Calculated properties

ReMo3Se8 (Imm2), arsenic dopant on a selenium site (AsSe) (site 4 of 4), substituted fraction x = 1/16 / r²SCAN+D3(BJ) / a-axis length: 3.296 Å / b lattice parameter: 25.99 Å / c-axis length: 5.689 Å / average bond length at the dopant site (3 nearest neighbors): 2.515 Å / volume change per atom: -0.410 %
NbTaTi2N4 (I4/mmm), sulfur dopant on a nitrogen site (SN) (next to 1 Nb, 1 Ta and 4 Ti), substituted fraction x = 1/20 / r2SCAN / a-axis length: 4.366 Å / c-axis length: 8.741 Å / average bond length at the dopant site (6 nearest neighbors): 2.424 Å / volume change per atom: 2.807 %
HgCdSeTe (P2), aluminum dopant on a cadmium site (AlCd) (next to 1 Se and 3 Te), substituted fraction x = 1/6 / r2SCAN / a-axis length: 7.641 Å / b lattice parameter: 4.364 Å / c-axis length: 10.19 Å / average bond length at the dopant site (4 nearest neighbors): 2.615 Å / volume change per atom: -1.008 %
ferrosoferric oxide (Cmcm), molybdenum dopant on an iron site (MoFe) (site 1 of 2), substituted fraction x = 1/18 / r2SCAN (remark: not the ground state) / a-axis length: 2.882 Å / b lattice parameter: 9.732 Å / c-axis length: 9.787 Å / average bond length at the dopant site (6 nearest neighbors): 2.071 Å / volume change per atom: 0.235 %
Pd4Zr3 (R-3), zinc dopant on a palladium site (ZnPd) (site 2 of 3), substituted fraction x = 1/16 / r2SCAN / a-axis length: 12.62 Å / c-axis length: 5.526 Å / average bond length at the dopant site (8 nearest neighbors): 2.913 Å / volume change per atom: 0.462 %
Pd6ZrSb (P4/mmm) / r2SCAN / a-axis length: 5.681 Å / c-axis length: 3.997 Å / mass density: 10.96 g/cm3 / mean nearest-neighbour distance: 2.809 Å / average distance between Zr and its 12 nearest neighbours: 2.819 Å
Zr5Al3N (P63/mcm), S substituting for N, 1 in 4 / r2SCAN / a-axis length: 8.214 Å / c-axis length: 5.791 Å / average bond length at the dopant site (6 nearest neighbors): 2.533 Å / volume change per atom: 2.326 %
Sr2Sb2O7 (Imma) / HSE06 / a-axis length: 7.468 Å / b lattice parameter: 10.39 Å / c-axis length: 7.703 Å; vs expt.: a = 7.456, b = 10.371, c = 7.686 Å (powder, on the paper's own axes)
SnGe3 (Pmm2) / r2SCAN / a-axis length: 4.153 Å / b lattice parameter: 6.854 Å / c-axis length: 7.236 Å / mass density: 5.427 g/cm3 / mean nearest-neighbour distance: 2.508 Å / smallest separation between two non-hydrogen atoms: 2.457 Å
SnNiCoZr (F-43m), palladium dopant on a cobalt site (PdCo), substituted fraction x = 1/8 / r2SCAN (remark: doubtful: the cells may be in different spin or electronic states, so their differences needn't come from the stated change) / a-axis length: 6.314 Å / average bond length at the dopant site (8 nearest neighbors): 2.773 Å / volume change per atom: 3.570 %
AuNiTi2 (P4mm), manganese dopant on a nickel site (MnNi), substituted fraction x = 1/8 / r2SCAN / a-axis length: 3.186 Å / c-axis length: 6.012 Å / average bond length at the dopant site (14 nearest neighbors): 2.879 Å / volume change per atom: 1.080 %
Ta4Zr3C7 (C2/m), scandium dopant on a zirconium site (ScZr) (site 1 of 2), substituted fraction x = 1/9 / r2SCAN / a-axis length: 5.580 Å / b lattice parameter: 3.221 Å / c-axis length: 18.54 Å / average bond length at the dopant site (6 nearest neighbors): 2.326 Å / volume change per atom: -0.244 %
AlTa4Ge (P4/mcc), niobium dopant on a tantalum site (NbTa), substituted fraction x = 1/16 / r2SCAN / a-axis length: 6.274 Å / c-axis length: 5.159 Å / average bond length at the dopant site (15 nearest neighbors): 3.074 Å / volume change per atom: 0.124 %
Cu4AuCa (F-43m) / r2SCAN / a-axis length: 7.094 Å
Al4Ga2P3Sb3 (P-4m2), indium dopant on a gallium site (InGa), 25% In-doped / r2SCAN / a-axis length: 4.133 Å / c-axis length: 17.56 Å / average bond length at the dopant site (4 nearest neighbors): 2.657 Å / volume change per atom: 1.834 %
In3AgTi12 (P4/mmm), silicon dopant on an indium site (SiIn) (site 2 of 2), substituted fraction x = 1/6 / r2SCAN / a-axis length: 4.121 Å / c-axis length: 16.34 Å / average bond length at the dopant site (12 nearest neighbors): 2.822 Å / volume change per atom: -1.870 %